{"formula": "PtTiSTe3", "sg": "#6", "case": "substitutional selenium on the tellurium site (Se_Te) (site 2 of 3), substitution level 1/12", "xc": "PBE+D3(BJ)", "lattice constant a [Å]": 5.931, "lattice constant b [Å]": 3.745, "lattice constant c [Å]": 6.220, "mean distance from the doped site to its 3 nearest neighbours [Å]": 2.595, "change in volume per atom [%]": -1.204}
{"formula": "Ga2In3As5", "sg": "#8", "xc": "PBE", "lattice constant a [Å]": 14.07, "lattice constant b [Å]": 4.249, "lattice constant c [Å]": 10.42}
{"formula": "TaWS3Se", "sg": "#156", "xc": "PBE+D3(BJ)", "lattice constant a [Å]": 3.260, "lattice constant c [Å]": 12.17}
{"formula": "SnSSe", "sg": "#156", "case": "substitutional bismuth on the selenium site (Bi_Se) (site 1 of 2), substitution level 1/8", "xc": "PBE+D3(BJ)", "lattice constant a [Å]": 3.740, "lattice constant c [Å]": 12.07, "mean distance from the doped site to its 3 nearest neighbours [Å]": 3.038, "change in volume per atom [%]": 1.113}
{"formula": "GaAlIn2As3Sb", "sg": "#6", "xc": "PBEsol", "lattice constant a [Å]": 6.913, "lattice constant b [Å]": 4.204, "lattice constant c [Å]": 7.361}
{"formula": "Hf2IrPtSi2", "sg": "Pmc21", "xc": "r2SCAN", "lattice constant a [Å]": 3.889, "lattice constant b [Å]": 7.468, "lattice constant c [Å]": 6.524}
{"formula": "Ni2TlS2", "sg": "I4/mmm", "xc": "r2SCAN", "lattice constant a [Å]": 3.769, "lattice constant c [Å]": 12.80, "density [g/cm³]": 7.045, "mean distance to the nearest neighbour [Å]": 2.450, "shortest distance between two atoms [Å]": 2.228, "observed": "a = 3.79, c = 12.77 Å (ThCr2Si2-type tetragonal, 300 K, powder XRD)"}
{"formula": "MgSiN2", "sg": "#156", "case": "substitutional copper on the magnesium site (Cu_Mg), substitution level 1/9", "xc": "PBEsol", "lattice constant a [Å]": 3.062, "lattice constant c [Å]": 5.297, "mean distance from the doped site to its 4 nearest neighbours [Å]": 1.975, "change in volume per atom [%]": -1.038}
{"formula": "Pt4S2Se5Te", "sg": "#8", "case": "substitutional arsenic on the sulfur site (As_S) (site 1 of 2), doped with 16.7% arsenic", "xc": "PBE+D3(BJ)", "lattice constant a [Å]": 11.76, "lattice constant b [Å]": 3.769, "lattice constant c [Å]": 11.68, "mean distance from the doped site to its 3 nearest neighbours [Å]": 2.535, "change in volume per atom [%]": -0.552}
{"formula": "CdHgS2", "sg": "Cm", "xc": "PBEsol", "lattice constant a [Å]": 15.29, "lattice constant b [Å]": 4.152, "lattice constant c [Å]": 7.170, "β of the conventional cell [°]": 117.8}
{"formula": "SnRuSr2O6", "sg": "#87", "case": "substitutional gallium on the tin site (Ga_Sn), substitution level 1/4", "xc": "PBEsol", "lattice constant a [Å]": 5.547, "lattice constant c [Å]": 8.061, "mean distance from the doped site to its 6 nearest neighbours [Å]": 2.004, "change in volume per atom [%]": -1.754}
{"formula": "HfTiCN", "sg": "#160", "xc": "PBEsol", "lattice constant a [Å]": 3.125, "lattice constant c [Å]": 15.26}
{"formula": "MgYAg", "sg": "P31m", "case": "Sr substituting for Y, 1 in 9", "xc": "r2SCAN", "lattice constant a [Å]": 7.644, "lattice constant c [Å]": 4.246, "mean distance from the doped site to its 11 nearest neighbours [Å]": 3.367, "change in volume per atom [%]": 1.788}
{"formula": "PdAg2O2", "sg": "#12", "xc": "PBE", "lattice constant a [Å]": 5.487, "lattice constant b [Å]": 10.23, "lattice constant c [Å]": 3.044}
{"formula": "Au2Ag7Sn3", "sg": "Amm2", "xc": "PBEsol", "lattice constant a [Å]": 9.385, "lattice constant b [Å]": 3.022, "lattice constant c [Å]": 15.91, "density [g/cm³]": 11.08, "mean distance to the nearest neighbour [Å]": 2.877, "mean distance from Sn to its 12 nearest neighbours [Å]": 3.034}
{"formula": "ZrVC2", "sg": "R-3m", "xc": "r2SCAN", "lattice constant a [Å]": 3.141, "lattice constant c [Å]": 15.32}
{"formula": "Nb3Ta3As2P4", "sg": "#8", "xc": "PBE", "lattice constant a [Å]": 12.02, "lattice constant b [Å]": 3.363, "lattice constant c [Å]": 10.21, "β of the conventional cell [°]": 106.5}
{"formula": "SrNbO3", "sg": "R-3m", "xc": "r2SCAN", "lattice constant a [Å]": 5.709, "lattice constant c [Å]": 6.994, "density [g/cm³]": 5.767, "mean distance to the nearest neighbour [Å]": 2.186, "mean distance from Nb to its 6 nearest neighbours [Å]": 2.019}
{"formula": "CrF2", "sg": "P21/c", "xc": "PBEsol", "lattice constant a [Å]": 3.560, "lattice constant b [Å]": 4.641, "lattice constant c [Å]": 5.466, "density [g/cm³]": 3.853, "mean distance to the nearest neighbour [Å]": 1.963, "β of the conventional cell [°]": 120.8, "observed": "a = 3.505 Å (diffraction cell quoted from ICSD 31827, on the paper's own axes), density 3.79 g/cm³ (298 K)"}
{"formula": "W2Mo2SSe7", "sg": "Pm", "xc": "r²SCAN+D3(BJ)", "lattice constant a [Å]": 5.685, "lattice constant b [Å]": 3.283, "lattice constant c [Å]": 12.98}
{"formula": "tetragonal WSi2", "sg": "I4/mmm", "case": "Ta substituting for W, under -0.5% of biaxial strain in the (001) plane, 1 in 9", "xc": "PBEsol", "lattice constant a [Å]": 3.188, "lattice constant c [Å]": 7.874, "mean distance from the doped site to its 10 nearest neighbours [Å]": 2.619, "change in volume per atom [%]": 0.525}
{"formula": "GeSi3", "sg": "P21/m", "case": "P substituting for Ge (next to 3 Ge and 1 Si), 25% P", "xc": "r2SCAN", "lattice constant a [Å]": 6.669, "lattice constant b [Å]": 3.886, "lattice constant c [Å]": 12.61, "mean distance from the doped site to its 4 nearest neighbours [Å]": 2.370, "change in volume per atom [%]": -1.348}
{"formula": "defect chalcopyrite In2ZnTe4", "case": "substitutional tin on the indium site (Sn_In) (site 1 of 2), 1-in-10 doping, with -1.6% equibiaxial strain parallel to (001)", "xc": "PBE", "lattice constant a [Å]": 6.149, "lattice constant c [Å]": 12.85, "mean distance from the doped site to its 4 nearest neighbours [Å]": 2.925, "change in volume per atom [%]": 0.343}
{"formula": "CuKH3", "sg": "#140", "xc": "r2SCAN", "lattice constant a [Å]": 5.800, "lattice constant c [Å]": 6.925}